Q: What does r2SCAN meta-GGA give for fcc La (Fm-3m)?
A: The N(E) within ~0.4 eV of E_F is 1.651 states/eV per atom.

Task: estimate the HSE06@PBE result for an atomically thin sheet of WS₂.
Answer: ionization energy 5.88 eV

Task: estimate the DFT-LDA result for a sheet of PbO (Pmn21) (2 layers).
Answer: conduction band minimum below the vacuum level 2.98 eV

Task: estimate the GGA-PBEsol result for the (101̄0) TlKCl₂ surface (No. 164) (11.2 Å film).
Answer: ionization energy 6.06 eV

Task: estimate the AM05 result for Sn4Bi2Se7 (C2/m) (remark: doubtful: the average over energy may be far from the value at the Fermi level itself, and can even change the other way).
Answer: N(E) within ~0.4 eV of E_F 0.159 states/eV per atom

Task: estimate the r2SCAN meta-GGA result for the (11-20) surface of TiP-type ZrAs (P63/mmc) (5.7 Å film).
Answer: theoretical VBM–CBM gap 0.00 eV
Experiment gives bulk ZrAs (P63/mmc) a band gap of 0 eV (metallic, no gap).

Q: What does GGA-PBE give for the neutral point defect Liᵢ in rutile-type SiO₂ (24-atom cell, Si-rich) (remark: doubtful: it includes the strain energy of another functional's geometry)?
A: The E_f is 4.97 eV.

Task: estimate the r2SCAN meta-GGA result for the (001) face-centered cubic Pd surface (9.8 Å film).
Answer: E_vac − E_F 5.08 eV
As measured, Pd (Fm-3m) has a work function of 5.12 eV (given as chemical potential of solid metal).